Computed values

A neutral N monovacancy (V_N) (next to 4 Hf and 2 Zr) in Zr2HfN3 (I4/mmm) (30-atom supercell, elemental reference states) was studied in GGA-PBE (remark: doubtful: it includes the strain energy of another functional's geometry), where its formation energy equals 3.3 eV.
A neutral Hf antisite on the Be site (Hf_Be) (site 2 of 3) in ZrHfBe10 (P6/mmm) (36-atom supercell, elemental reference states) was studied in r2SCAN+SOC (remark: doubtful: it includes the strain energy of another functional's geometry), where its formation energy equals 4.3 eV.
A neutral Si-on-Ti antisite (next to 3 Ge and 7 Si) in Ti2GeSi3 (C2) (36-atom cell, from the pure elements) was studied in r²SCAN (remark: doubtful: it includes the strain energy of another functional's geometry), where its formation energy equals 4.7 eV.
Within MACE-MPA-0+D3(BJ) (machine-learned potential), a neutral Se vacancy (site 2 of 2) in γ-GaSe (R3m) (52-atom cell, Se-rich) is found to have a formation energy of 2.6 eV.
A neutral single vacancy (V_Nb) in body-centered cubic niobium (32-atom supercell, elemental reference states) was studied in GFN1-xTB (tight binding), where its formation energy equals 0.6 eV. In experiments on Nb (Im-3m), the vacancy formation energy is 2.65 eV (by positron annihilation).
Within r²SCAN, a neutral Ba monovacancy (V_Ba) in AlBaBO3F2 (P-62c) (48-atom supercell, elemental reference states) is found to have a formation energy of 12.8 eV.
Neutral O in an interstitial position (O_i) in Nb2W2C3 (I4/mmm) (35-atom supercell, elemental reference states) was studied in GGA-PBEsol, where its formation energy equals -2.5 eV.
Within PBE+D3(BJ), a neutral Ca monovacancy (V_Ca) in Cu2CaSrO4 (P4/mmm) (32-atom supercell, elemental reference states) (remark: doubtful: it includes the strain energy of another functional's geometry) is found to have a formation energy of 7.7 eV.
A neutral Mg antisite on the Zn site (Mg_Zn) (site 1 of 3) in ZnMgO2 (P3m1) (36-atom supercell, elemental reference states) was studied in vdW-DF (remark: doubtful: it includes the strain energy of another functional's geometry), where its formation energy equals -2.4 eV.
A neutral Al-on-Fe antisite (13-fold site) in Fe6AlAsN2 (I-42m) (40-atom cell, from the pure elements) was studied in GGA-PBEsol (remark: doubtful: it includes the strain energy of another functional's geometry), where its formation energy equals 0.7 eV.
Neutral interstitial Br (Br_i) in KO3Br (R3m) (45-atom supercell, elemental reference states) was studied in GGA-PBE, where its formation energy equals 1.6 eV.
Within PBE+D3(BJ), neutral Cu in an interstitial position (Cu_i) in zirconium disulfide (P-3m1) (-4.5% biaxial (0001) strain, 27-atom supercell, S-rich conditions) is found to have a formation energy of -0.3 eV.
Within GGA-PBEsol, a neutral Hg antisite on the Bi site (Hg_Bi) in BiHg2K2Sb (P-6m2) (24-atom supercell, elemental reference states) is found to have a formation energy of 0.2 eV.
Neutral interstitial I (I_i) in thallium iodide (I4/mmm) (+1% biaxial (001) strain, 32-atom supercell, I-rich conditions) was studied in DFT-LDA (remark: doubtful: it includes the strain energy of another functional's geometry), where its formation energy equals 0.0 eV.
A neutral O interstitial in Ge3Si3N8 (P-6) (28-atom cell, from the pure elements) was studied in MACE-MPA-0 (machine-learned potential), where its formation energy equals 1.7 eV.
Within DFT-LDA, a neutral Se monovacancy (V_Se) in Zr2SeTe3 (P3m1) (24-atom supercell, elemental reference states) (remark: doubtful: it includes the strain energy of another functional's geometry) is found to have a formation energy of 3.8 eV.
Within rVV10, a neutral Ti monovacancy (V_Ti) in thiospinel Ti2LiS4 (28-atom supercell, elemental reference states) (remark: doubtful: it includes the strain energy of another functional's geometry) is found to have a formation energy of 4.0 eV.
Neutral H in an interstitial position (H_i) in mercury telluride (F-43m) (32-atom simulation cell, Te-rich chemical potentials) was studied in PET-OMat-S (machine-learned potential), where its formation energy equals 0.7 eV.
Within rev-vdW-DF2, a neutral H monovacancy (V_H) in a sheet of germanium monohydride (36-atom simulation cell, Ge-rich chemical potentials) (remark: doubtful: it includes the strain energy of another functional's geometry) is found to have a formation energy of 1.2 eV.
A neutral N monovacancy (V_N) (site 1 of 2) in phenacite-type germanium nitride (28-atom simulation cell, N-rich chemical potentials) was studied in DFT-LDA (remark: doubtful: it includes the strain energy of another functional's geometry), where its formation energy equals 3.2 eV.
Within MACE-MPA-0+D3(BJ) (machine-learned potential), a neutral S vacancy (next to 2 Hf and 1 Ti) in Hf2ZrTiS8 (P2/m) (24-atom cell, from the pure elements) is found to have a formation energy of 3.3 eV.
Neutral interstitial Sn (Sn_i) in SnMgO2 (Pm) (24-atom supercell, elemental reference states) was studied in r2SCAN+rVV10 (remark: doubtful: it includes the strain energy of another functional's geometry), where its formation energy equals 1.6 eV.
Within rev-vdW-DF2, a neutral Br-on-Pt antisite in PtPBr (P3m1) (27-atom cell, from the pure elements) is found to have a formation energy of 1.0 eV.
A neutral Se monovacancy (V_Se) (site 3 of 3) in Mo2SSe3 (P-1) (24-atom supercell, elemental reference states) was studied in rev-vdW-DF2, where its formation energy equals 3.0 eV.